DFT results

## V2Ag2C (space group R-3m)
DFT (r2SCAN) results
volume: 13.5 Å³ per atom

## CaZnF5 (space group C2/c), keeping the SrZnF5 lattice
hybrid DFT (HSE06) results
density of states within about 0.4 eV of the Fermi level: 0.367 states/eV per atom

## Pd3Ni3GeSi2 (space group P-6)
BEEF-vdW results
formation energy: -0.54 eV per atom

## Sn2Si (space group P3m1)
DFT (r2SCAN) results
calculated band gap: 0.00 eV

## NiV2O6 (space group C2/m)
MACE-MPA-0 (machine-learned potential) results
bulk modulus: 56 GPa

## BaZn2PtAu (space group I4mm)
DFT (r2SCAN) results
resistivity times mean free path, ρλ (along c): 15.56 10⁻¹⁶ Ω m²

## Sr2HfPtO6 (space group C2/m)
SOGGA11-X results
calculated band gap: 5.82 eV

## CdHg2ZnTe4 (space group R3m)
PET-OMat-S (machine-learned potential) results
volume: 34.9 Å³ per atom

## MgHf3C (space group Pm-3m)
hybrid DFT (HSE06) results
remark: doubtful: it includes the strain energy of another functional's geometry
formation energy: -0.37 eV per atom

## chalcopyrite CuInSe2, biaxially strained by +1.6% in the (110) plane
DFT (r2SCAN) results
remark: without LO-TO splitting
highest zone-center phonon: 205 cm⁻¹
experiment: unstrained CuInSe2 (I-42d): highest zone-centre phonon 212 cm⁻¹ (unpolarised far-infrared reflectivity)

## hexagonal Sb2Te (space group P-3m1)
r2SCAN+D3(BJ) results
lowest optical phonon at the zone centre (negative if imaginary): 24.17 cm⁻¹

## HfTaNbC3 (space group Imm2)
BEEF-vdW results
remark: doubtful: it includes the strain energy of another functional's geometry
formation energy: -0.77 eV per atom

## CsAuH2 (space group R-3m)
DSH results
calculated band gap: 5.82 eV

## Fr2Tl2I3Br (space group Pm)
LC-ωPBE results
calculated band gap: 8.29 eV

## RbZnGaBr6 (space group P312)
hybrid DFT (HSE06) results
elastic constant C33: 16.86 GPa
elastic constant C44: 5.16 GPa
Poisson's ratio (Hill average): 0.322
longitudinal speed of sound in a polycrystal: 2.546 km/s
transverse speed of sound in a polycrystal: 1.304 km/s
elastic Debye temperature: 134.3 K

## BaCa2Ta2O8 (space group R3m)
MS-B86bl results
volume: 16.3 Å³ per atom

## ordered Ge0.5Si0.5C (space group R3m), +0.5% uniaxial strain parallel to [0001]
DFT (r2SCAN) results
lattice constant a: 3.152 Å
lattice constant c: 16.25 Å
density: 4.443 g/cm³
mean distance to the nearest neighbour: 1.776 Å
shortest distance from Ge to its first shell of neighbours: 1.969 Å
longest distance from Ge to its first shell of neighbours: 1.969 Å

## LiRh2Al (space group Fm-3m)
DFT-PBEsol results
remark: without LO-TO splitting
highest zone-center phonon: 469 cm⁻¹

## AcAgOTe (space group P4/nmm)
DFT (r2SCAN) results
formation energy: -2.12 eV per atom

## BaCaZn2Si2 (space group P-3m1)
PET-OMAD-S (machine-learned potential) results
shear modulus (Hill average): 37.27 GPa
Young's modulus (Hill average): 89.68 GPa
elastic constant C11: 128.1 GPa
elastic constant C12: 17.93 GPa
elastic constant C13: 33.69 GPa
elastic constant C33: 54.37 GPa

## Hf2VS3Te3 (space group P3m1)
PBEsol+DMFT results
calculated band gap: 0.00 eV

## NbMo2C (space group Cmcm)
DFT (r2SCAN) results
density of states within about 0.2 eV of the Fermi level: 0.570 states/eV per atom

## ordered CoGa0.5Al0.5 (space group P4/mmm)
DFT-PBEsol results
volume: 11.3 Å³ per atom

## Ni5SiAs (space group P4/mmm), +0.5% uniaxial strain parallel to [001]
hybrid DFT (HSE06) results
volume: 11.5 Å³ per atom